{"formula": "CaRhNiPb2", "sg": "I-4m2", "xc": "GGA-PBEsol", "near-Fermi-level density of states (DOS, window half-width ≈ 0.2 eV) [states/eV per atom]": 0.609, "elastic tensor component C11 [GPa]": 63.71, "elastic tensor component C12 [GPa]": 70.39, "elastic tensor component C13 [GPa]": 70.68, "elastic tensor component C33 [GPa]": 94.58, "elastic tensor component C44 [GPa]": 21.23}
{"formula": "trigonal Zn2Au2LaMg", "sg": "P-3m1, #164", "xc": "GGA-PBEsol", "near-Fermi-level density of states (DOS, window half-width ≈ 0.2 eV) [states/eV per atom]": 0.576, "Voigt–Reuss–Hill shear modulus [GPa]": 17.84, "Hill-averaged Young's modulus [GPa]": 50.07, "elastic tensor component C11 [GPa]": 153.1, "elastic tensor component C12 [GPa]": 86.66, "elastic tensor component C13 [GPa]": 54.92}
{"formula": "cubic NbGe", "sg": "P213, #198", "xc": "LAK", "near-Fermi-level density of states (DOS, window half-width ≈ 0.2 eV) [states/eV per atom]": 0.364}
{"formula": "L12 Pt3Cr", "xc": "WC", "near-Fermi-level density of states (DOS, window half-width ≈ 0.2 eV) [states/eV per atom]": 1.235, "spin polarization around the Fermi energy [%]": 57.65, "maximum local spin moment [μB]": 2.686, "measured": "ordered moment = 2.88 μB (for Cr, polarized neutron diffraction)"}
{"formula": "SnSiGe2", "sg": "P3m1", "case": "at 3 GPa", "xc": "r²SCAN", "near-Fermi-level density of states (DOS, window half-width ≈ 0.2 eV) [states/eV per atom]": 0.056}
{"formula": "cubic Mn2VSi", "sg": "Fm-3m, #225", "case": "at 7.5 GPa", "xc": "OFR2", "near-Fermi-level density of states (DOS, window half-width ≈ 0.2 eV) [states/eV per atom]": 0.767, "mean magnitude of the group velocity on the Fermi surface [10⁵ m/s]": 2.605}
{"formula": "bcc Ba", "case": "+3% biaxial strain in the (001) plane", "xc": "mBEEF", "near-Fermi-level density of states (DOS, window half-width ≈ 0.2 eV) [states/eV per atom]": 1.343, "mean magnitude of the group velocity on the Fermi surface [10⁵ m/s]": 3.488, "strain energy [meV atom⁻¹]": 2.947, "mean in-plane stress σ_∥ (positive = tensile) [GPa]": 0.320}
{"formula": "hexagonal CuLiSe", "sg": "P-6m2, #187", "xc": "PBEsol+SOC", "near-Fermi-level density of states (DOS, window half-width ≈ 0.2 eV) [states/eV per atom]": 0.034}